Calculated properties

Cs2TeI6 (space group Fm-3m), external pressure of 0.5 GPa
functional: r2SCAN
calculated E_gap: 1.50 eV
measured: Cs2TeI6 (Fm-3m) at ambient pressure: optical gap = 1.52 eV (optical)

rock-salt SrS (space group Fm-3m)
functional: PBE
formation energy: -2.14 eV atom⁻¹
measured: formation enthalpy = -108 kcal/mol, or -2.34 eV/atom (298 K)

ScAgSn (space group F-43m)
functional: r2SCAN
mean density of states in a window of roughly ±0.2 eV centred on EF: 0.121 states/eV per atom

LiGa (space group Fd-3m)
functional: r2SCAN
polycrystalline shear modulus in the Voigt-Reuss-Hill approximation: 38.88 GPa
Hill Young's modulus EH: 92.84 GPa
c11: 80.62 GPa
c12: 35.55 GPa
c44: 56.01 GPa
orientation-averaged ρλ product: 79.17 10⁻¹⁶ Ω m²

ordered Ge0.5Si0.5C (space group R3m), +0.8% isotropic strain within the (0001) plane
functional: PBEsol
K0: 171 GPa

thiogallate-type CdAl2Se4
functional: PBEsol
formation energy: -0.77 eV atom⁻¹

half-Heusler ScNiSb (space group F-43m)
functional: LDA+SOC
remark: doubtful: the gap is so narrow that the bands may be inverted
electron effective mass m*: 0.82 m0

cubic perovskite CsCdF3, -1% isotropic strain within the (001) plane
functional: HSE06@PBE
calculated E_gap: 5.24 eV

Ca2ZnN2 (space group I4/mmm), +1.6% biaxial strain in the (001) plane
functional: GLLB-SC
remark: doubtful
electron effective mass m*: 0.45 m0

rock-salt BaS (space group Fm-3m), external pressure of 1 GPa
functional: PBEsol
birefringence (ne − no): 0.000

Na2HgO2 (space group I4/mmm), external pressure of 5 GPa
functional: PBEsol
remark: without LO-TO splitting
highest optical phonon frequency at Γ: 647 1/cm

In2GaN3 (space group I4/mmm)
functional: PET-MAD-S 1.6 (machine-learned potential)
mean atomic volume: 11.6 Å^3/atom